When La2TiFeO6 (R-3) is calculated with PBE, the magnetization M is 0.4 μ_B/atom.
We ran revPBE on an isolated sheet of chromium(III) oxide chloride (+0.8% in-plane biaxial strain) and found that its electron affinity is 4.7 eV.
When rock-salt BaS (Fm-3m) (-1% uniaxial strain along [110]) is calculated with PET-OMAD-S (machine-learned potential), the volume is 32 Å³/atom. In the lab, unstrained BaS (Fm-3m) shows a volume of 32.58 Å³/atom (diffraction).
When Co₂FePt (P2/m) (+1.12% shear deformation between [010] and [100]) is calculated with CHGNet 0.3.0 (machine-learned potential), the elastic strain energy is 0.174 meV atom⁻¹ and the shear component of the stress tensor is 0.405 GPa.
We ran r²SCAN on TiTa2NbC4 (C2/m) (+2% uniaxial strain along [100], other dimensions held) and found that its computed band gap is 0.0 eV.
When iron platinum (Pm3̄m) is calculated with PBEsol (remark: not the ground state), the density of electronic states g(E) within roughly 0.2 eV on either side of the Fermi level is 1.386 states/eV per atom, the Fermi velocity averaged over the Fermi surface is 3.138 10⁵ m/s, the degree of spin polarisation around EF is -81.48 % and the maximum spin magnetic moment on a single atom is 2.968 Bohr magnetons. Experimentally, FePt (CuAuI type, P4/mmm) has an ordered moment of 2.8 μB (for Fe, 300 K, atomically ordered).
When ClCu₆HS₂ (C2) is calculated with PBEsol (remark: doubtful), the electron band mass is 0.35 m₀.
When ClMn₂N (P3m1) (ferromagnetic) is calculated with PBE (remark: doubtful), the volume is 13 Å³/atom.
When GeMgO₅Ti (Amm2) is calculated with rigid-ion Morse (force field) (remark: without LO-TO splitting), the maximum zone-center phonon frequency (no LO-TO splitting) is 893 cm⁻¹.
When GeO₈SiZr₂ (Imm2) is calculated with r²SCAN, the electron band mass is 0.55 m₀.
When AsLaSe₃ (P2₁/m) is calculated with AM05 (remark: doubtful: it includes the strain energy of another functional's geometry), the ΔEf is -1.1 eV per atom.
When FeNi₆Pt (Fm3̄m) ((001)-plane biaxial strain: +1.5%) is calculated with PBEsol, the density of electronic states g(E) within roughly 0.2 eV on either side of the Fermi level is 1.159 states/eV per atom, the degree of spin polarisation around EF is -68.47 %, the maximum spin magnetic moment on a single atom is 2.977 Bohr magnetons, the elastic strain energy is 4.061 meV atom⁻¹ and the direction-averaged in-plane stress σip (positive for tension) is 3.832 GPa.
We ran PBEsol on Cd₆HgPbSe₈ (Pm) ((001)-plane biaxial strain: +1%) and found that its computed band gap is 0.2 eV.
We ran LAK on ClIInNa (P4/mmm) and found that its directionally averaged hole effective mass (harmonic mean) is 0.162 m₀.
We ran RPBE on CdCuS₂ (P4̄m2) (at 4 GPa) and found that its density of electronic states g(E) within roughly 0.2 eV on either side of the Fermi level is 0.786 states/eV per atom and its Fermi velocity averaged over the Fermi surface is 2.919 10⁵ m/s.
When B2 AgMg ((111)-plane biaxial strain: +1.5%) is calculated with r²SCAN, the computed band gap is 0.0 eV. Measurements on unstrained AgMg (Pm-3m) find a band gap of 0 eV (metallic, no gap).
We ran MACE-MPA-0 (machine-learned potential) on Ga₂V (P6₂22) and found that its volume is 15 Å³/atom.
We ran PET-OMat-S (machine-learned potential) on MoN₂Ti (Cc) ((100)-plane biaxial strain: -0.75%) and found that its volume is 10 Å³/atom.
We ran LDA on platinum (Fm3̄m) and found that its volume is 15 Å³/atom. As measured, it has a volume of 15.08 Å³/atom (diffraction).
We ran PET-MAD-S 1.6 (machine-learned potential) on an isolated sheet of niobium(IV) selenide (-1.2% in-plane biaxial strain) and found that its elastic strain energy is 3.000 meV atom⁻¹ and its average in-plane stress (tensile positive) is -1.152 N/m.
When yttrium(III) nitride (P6₃/mmc) is calculated with r²SCAN, the volume is 17 Å³/atom. Measurements on YN (Fm-3m) find a volume of 14.65 Å³/atom (diffraction).
When AgAlS2 (P3m1) is calculated with PBEsol, the cell length a is 3.496 Å, the lattice parameter c is 6.754 Å, the density ρ is 4.623 g/cm³, the ⟨dNN⟩ is 2.397 Å, the minimum first-shell distance around Ag is 2.389 Å and the longest Ag bond length in the first coordination shell is 2.648 Å. Measurements on AgAlS2 (P3m1) find a = 3.5, c = 6.84 Å (diffraction). Measurements on AgAlS2 (chalcopyrite, I-42d) find a density of 3.94 g/cm³.
When Hf₂O₈VW (C2/m) is calculated with PBE, the ΔEf is -2.8 eV per atom.
When N₃W₄ (I4/mmm) (at 8 GPa) is calculated with PBEsol, the density of electronic states g(E) within roughly 0.2 eV on either side of the Fermi level is 0.715 states/eV per atom.
We ran mBJ on orthorhombic stannous selenide (Pnma) (+1.5% shear deformation between [001] and [100]) and found that its computed band gap is 0.9 eV. Experiment gives unstrained SnSe (Pnma) a band gap of 0.9 eV (approximate).
When α-Ga2O3 (R-3c) is calculated with PBE, the volume is 10 Å³/atom. Experimentally, Ga2O3 (C2/m) has a volume of 10.44 Å³/atom (273 K, diffraction).
We ran PBE0@PBE on ordered CdS₀.₈Se₀.₂ (Cm) ((010)-plane biaxial strain: +1%) and found that its computed band gap is 2.4 eV.
We ran WC on Fe₃SSe₂ (P3̄m1) (remark: doubtful: it includes the strain energy of another functional's geometry) and found that its ΔE relative to the P6̄m2 configuration is -6.958 meV atom⁻¹.
We ran r²SCAN on Ag2PbGeS4 (Ama2) and found that its cell length a is 10.17 Å, its b-axis lattice constant is 10.38 Å, its lattice parameter c is 6.900 Å, its density ρ is 5.686 g/cm³ and its ⟨dNN⟩ is 2.373 Å.
We ran GFN1-xTB (tight binding) on In4AlP5 (R3m) (+2.4% biaxial strain in the (10-10) plane) and found that its elastic strain energy is 9.708 meV atom⁻¹ and its direction-averaged in-plane stress σip (positive for tension) is 2.557 GPa.
We ran PBEsol on an isolated sheet of HfSTe (+2.4% in-plane biaxial strain) and found that its lowest Γ-point phonon frequency excluding acoustic modes (imaginary reported as negative) is 89.88 cm⁻¹.
When delafossite AgN₂Ta (+1% biaxial strain in (112̄0), no Poisson relaxation) is calculated with PET-MAD-S 1.6 (machine-learned potential), the elastic strain energy is 3.838 meV atom⁻¹ and the direction-averaged in-plane stress σip (positive for tension) is 4.458 GPa.